* Cd4HgSeTe4 in No. 82: hybrid DFT (HSE06) unit-cell parameter a 10.24 Å, lattice parameter c 6.480 Å, mass per unit volume 6.058 g cm⁻³, mean nearest-neighbour (NN) spacing 2.757 Å, min. Se–1NN distance 2.680 Å, longest center-to-vertex distance in the Se coordination polyhedron 2.680 Å
* Ba4Ge3O10 in No. 139, +1.5% uniaxial strain along [110], other dimensions held: DFT (LDA) calculated energy band gap 0.45 eV
* VRh2Pd in P4/mmm: DFT (r2SCAN) ρλ figure of merit for c-axis transport 8.816 10⁻¹⁶ Ω m²
* Y3Sc2In2N7 in No. 166: DFT (PBEsol) bulk modulus B0 182 GPa
* CsNO2 in C2: DFT (r2SCAN) lowest zone-center optical phonon frequency (negative if imaginary) 60.18 1/cm
* Zr2PdP3 in No. 115: r²SCAN+SOC ΔHf -1.02 eV per atom
* AgTlS in No. 129: hybrid DFT (HSE06) (remark: doubtful: it includes the strain energy of another functional's geometry) ΔHf -0.23 eV per atom; vs experimental value: AgTlS (Pnma): formation enthalpy -72.91 kJ/mol (298 K, EMF)
* AgSbS in C2/m, at 3 GPa: DFT (r2SCAN) lowest zone-center optical phonon frequency (negative if imaginary) 31.95 1/cm
* NiCuAl2 in R3m: PET-OMat-S (machine-learned potential) volume 13.0 A^3/atom
* ScSb3Se6 in No. 160: rVV10 volume 27.4 A^3/atom
* Cd2Sn2PAs3 in C2: DFT (r2SCAN) G_Hill 27.11 GPa, Young's modulus (Voigt–Reuss–Hill average) 70.30 GPa, νH 0.296, polycrystalline longitudinal sound velocity 4.166 km s⁻¹, transverse acoustic velocity vT in polycrystalline form 2.241 km s⁻¹, θD^el 246.5 K
* CaZn3SeTe3 in No. 160, -0.8% biaxial strain in the (0001) plane: HSEsol calculated energy band gap 2.10 eV
* Ta3TiV2C6 in No. 99: hybrid DFT (HSE06) volume 10.2 A^3/atom
* K3O4Br in I4/mmm: r²SCAN-L ΔHf -1.09 eV per atom
* PbSnSSe in R3m, +0.8% uniaxial strain along [1-100]: hybrid DFT (HSE06) calculated energy band gap 0.39 eV
* L12 VPt3: DFT (PBEsol) volume 14.5 A^3/atom; vs experimental value: volume 14.59 Å³/atom (diffraction)